Calculated properties

PtAlSb [F-43m] was studied in r2SCAN meta-GGA, where its B_0 equals 125 GPa.
cubic TcReTi2 [Fm-3m, No. 225] was studied in r2SCAN meta-GGA, where its B_0 equals 230 GPa.
Within r2SCAN meta-GGA, SrSnP [P4/nmm] is found to have a B_0 of 45 GPa.
hexagonal ZnBe5Zr3 [P-62m, No. 189] was studied in r2SCAN meta-GGA, where its B_0 equals 122 GPa.
Within r2SCAN meta-GGA, Ca2Ni2GaSi3 [Amm2] is found to have a B_0 of 90 GPa.
Within r2SCAN meta-GGA, Pd7TlB [F-43m] is found to have a B_0 of 161 GPa.
Within r2SCAN meta-GGA, cubic InWTi2 [Fm-3m, No. 225] is found to have a B_0 of 159 GPa.
hexagonal SnLu3Li3Ge2 [P-62m, No. 189] was studied in r2SCAN meta-GGA, where its B_0 equals 65 GPa.
Within GGA-PBE, orthorhombic Na2SiO3 [Cmc21, No. 36] is found to have a B_0 of 61 GPa.
Within r2SCAN meta-GGA, orthorhombic Re2WB6 [Cmcm, No. 63] is found to have a B_0 of 343 GPa.
Hg3O [P3121] was studied in r2SCAN+rVV10, where its B_0 equals 45 GPa.
Within r2SCAN meta-GGA, orthorhombic Sn2NiEu [Cmcm, No. 63] is found to have a B_0 of 63 GPa.
orthorhombic GaPtY [Pnma, No. 62] was studied in GGA-PBE, where its B_0 equals 113 GPa.
Within r2SCAN meta-GGA, tetragonal NiYSb2 [P4/nmm, No. 129] is found to have a B_0 of 80 GPa.
Within r2SCAN meta-GGA, orthorhombic Pd2GdSi [Pnma, No. 62] is found to have a B_0 of 132 GPa.
tetragonal AlZnPt2 [P4/mmm, No. 123] was studied in r2SCAN meta-GGA, where its B_0 equals 198 GPa.
orthorhombic CrB [Cmcm, No. 63] was studied in r2SCAN meta-GGA, where its B_0 equals 266 GPa. Measurements on CrB (Cmcm) find a bulk modulus of 269 GPa (powder, X-ray diffraction under hydrostatic compression).
tetragonal GaAgSe2 [P-4m2, No. 115] was studied in r2SCAN+rVV10, where its B_0 equals 61 GPa. Experimentally, GaAgSe2 (chalcopyrite, I-42d) has a bulk modulus of 65 GPa.
monoclinic YKRb2F6 was studied in r2SCAN meta-GGA, where its B_0 equals 34 GPa.
Within r2SCAN meta-GGA, LuPtIn [P-62m] (no spin) is found to have a B_0 of 116 GPa.
hexagonal HfScTe2 [P63/mmc, No. 194] was studied in r2SCAN meta-GGA, where its B_0 equals 87 GPa.
Within r2SCAN meta-GGA, YMg2F7 [P-31m] is found to have a B_0 of 108 GPa.
Within r2SCAN meta-GGA, monoclinic Os2SbS3 [C2/m, No. 12] is found to have a B_0 of 153 GPa.
cubic Al4ZrSc [F-43m, No. 216] was studied in r2SCAN meta-GGA, where its B_0 equals 109 GPa.
Within r2SCAN+rVV10, trigonal SnP2O6Cl2 [P-3, No. 147] is found to have a B_0 of 15 GPa.
Within r2SCAN meta-GGA, hexagonal PtSrAs [P63/mmc, No. 194] is found to have a B_0 of 81 GPa.
Within r2SCAN meta-GGA, orthorhombic PdLaGe2 [Cmcm, No. 63] is found to have a B_0 of 97 GPa.
Within r2SCAN meta-GGA, tetragonal ZnCuPtPd [P4/mmm, No. 123] is found to have a B_0 of 187 GPa.
MoPt [Pmma] was studied in r2SCAN meta-GGA, where its B_0 equals 297 GPa.
cubic TaTlCl6 [F-43m, No. 216] (no spin) was studied in r2SCAN meta-GGA, where its B_0 equals 11 GPa.
Within r2SCAN meta-GGA, SrZnAl [P63/mmc] is found to have a B_0 of 36 GPa.
Within r2SCAN+U, tetragonal scheelite BiVO4 [I41/a] is found to have a B_0 of 139 GPa. In experiments on BiVO4 (C2/c), the bulk modulus is 150 GPa.